First-principles data

Q: What does r2SCAN-L give for ilmenite-type ZnSnO3 in R-3?
A: The formation energy is -1.67 eV/atom.

Task: estimate the MACE-MPA-0 (machine-learned potential) result for Cu1 Ga1 Y2 in P4/mmm.
Answer: formation energy -0.44 eV/atom

Task: estimate the HSE result for N6 Nb5 V1 in P-62m.
Answer: formation energy -1.24 eV/atom

Q: What does r²SCAN give for As2 Hf2 Se1 in P-3m1?
A: The formation energy is -0.75 eV/atom.

Q: What does PET-OMat-S (machine-learned potential) give for ordered Cd0.75Zn0.25S0.25Te0.75 in Amm2?
A: The formation energy is -0.45 eV/atom.

Task: estimate the GGA-PBEsol result for F1 Gd1 Se1 in P4/nmm.
Answer: formation energy -2.91 eV/atom

Q: What does PET-OMAD-S (machine-learned potential) give for Li2Be2PAs in P4mm?
A: The formation energy is -0.54 eV/atom.

Q: What does r2SCAN+SOC give for Cs1 H1 Te3 in P21?
A: The formation energy is -0.39 eV/atom.

Task: estimate the LDA result for V2AlC MAX phase in P63/mmc (remark: doubtful: it includes the strain energy of another functional's geometry).
Answer: formation energy -0.59 eV/atom
Measurements on it find a formation enthalpy of -188 kJ/mol (give or take 0.037, at 298 K, from a reaction's equilibrium temperature).

Task: estimate the mBEEF result for C1 N3 Nb1 Ti3 in P4/mmm.
Answer: formation energy -1.45 eV/atom

Q: What does r²SCAN give for As1 Ga1 In1 N1 in Pmn21?
A: The formation energy is -0.25 eV/atom.

Task: estimate the optB88-vdW result for ScAgSn in P-6m2.
Answer: formation energy -0.42 eV/atom

Task: estimate the AM05 result for Cr1 Mg1 O4 in Cmcm.
Answer: formation energy -2.19 eV/atom
As measured, Cr1 Mg1 O4 (phase not stated) has a formation enthalpy of -321.1 kcal/mol (298 K).

Q: What does PBEsol+D3(BJ) give for Li1 Na1 S1 in P4/nmm?
A: The formation energy is -1.36 eV/atom.

Q: What does PBEsol+D3(BJ) give for Al3 Si1 in Pm-3m?
A: The formation energy is 0.04 eV/atom.

Q: What does LDA give for Cr4 Mg1 in I4/m (remark: doubtful: it includes the strain energy of another functional's geometry)?
A: The formation energy is 0.35 eV/atom.

Q: What does PBEsol+D3(BJ) give for AuAlF6 in R-3 (remark: doubtful: it includes the strain energy of another functional's geometry)?
A: The formation energy is -2.00 eV/atom.

Q: What does HSE give for Al1 Mg1 Nb1 O6 Sr1 in F-43m?
A: The formation energy is -2.83 eV/atom.

Task: estimate the GGA-PBEsol result for Cl6 Cs2 Pu1 in P-3m1.
Answer: formation energy -2.01 eV/atom
Experimentally, Cl6 Cs2 Pu1 (P-3m1) has a formation enthalpy of -1982 kJ/mol (298.15 K, selected value of the NEA critical review).

Task: estimate the r2SCAN+D3(BJ) result for ordered Sr0.5Ba0.5Br in R-3m (remark: doubtful: it includes the strain energy of another functional's geometry).
Answer: formation energy -1.84 eV/atom

Task: estimate the vdW-DF3-opt2 result for Al1 As2 In2 Sb1 in Cm.
Answer: formation energy -0.21 eV/atom

Task: estimate the LDA result for C1 Ge3 Si2 Sn2 in Cm (remark: doubtful: it includes the strain energy of another functional's geometry).
Answer: formation energy 0.27 eV/atom

Q: What does LAK give for Al2 In1 P2 Sb1 in Cm (remark: doubtful: it includes the strain energy of another functional's geometry)?
A: The formation energy is -0.47 eV/atom.

Q: What does vdW-DF3-opt2 give for MgSc2Zr in P4/mmm?
A: The formation energy is -0.05 eV/atom.